According to PBEsol, anti-CdI2-type Ta₂C ((112̄0)-plane biaxial strain: +1.6%) has a lowest zone-center optical phonon frequency (negative if imaginary) of 116.5 cm⁻¹.
Experimentally, unstrained Zr2Se (Pnnm) has a volume of 19.91 Å³/atom (diffraction). At the PBEsol level, Zr₂Se (P6₃/mmc, #194) ((112̄0)-plane biaxial strain: +1.5%) shows a mean atomic volume of 21.5 Å^3/atom.
At the HISS level, CoPd₂Ni (P4/mmm, #123) (remark: doubtful: it relaxed to a cell whose proportions differ from the given one's by over 8%) shows a net spin moment of 0.94 μB per atom.
At the PBEsol level, Mg2SeTe (I-42d) (+2.4% biaxial strain in the (001) plane, other dimensions held) shows a calculated energy gap of 2.03 eV.
At the MACE-MPA-0 (machine-learned potential) level, ordered NbW₀.₅Mo₀.₅ (P4/mmm, #123) shows a C44 of 45.66 GPa, a Poisson's ratio (Hill) of 0.369, a longitudinal sound velocity vl (polycrystalline) of 5.663 km/s, a polycrystalline shear wave velocity of 2.581 km/s and a Debye temperature from elastic constants of 337.1 K.
At the r²SCAN level, Mn₅Hg₃S₈ (P3m1, #156) (remark: not the ground state) shows a mean atomic volume of 23.7 Å^3/atom.
At the PBEsol level, Y₃IrZn₂Al₃ (P6̄2m, #189) (remark: without LO-TO splitting) shows a maximum zone-center phonon frequency (no LO-TO splitting) of 315 cm⁻¹.
At the HSE06 level, Al₇GaP₃As₄Sb (Pm, #6) shows a mean atomic volume of 22.7 Å^3/atom.
According to PBEsol, AgAu₂TeSe₃Cl (Cm, #8) (remark: without LO-TO splitting) has a maximum zone-center phonon frequency (no LO-TO splitting) of 218 cm⁻¹.
According to r2SCAN+D3(BJ)+SOC, Cu₂ZrAs₂ (P3̄m1, #164) has a D(E) averaged from about 0.2 eV below to about 0.2 eV above EF of 0.140 states/eV per atom.
Measurements on Al2Cu (θ, I4/mcm) find a density of 4.36 g/cm³. According to r²SCAN, Al₂Cu (Pmmm, #47) has a mass density of 4.564 g cm⁻³.
At the PBEsol+SOC level, Mg2Sc6FeCo3 (I4mm) shows a net spin moment of 0.00 μB per atom.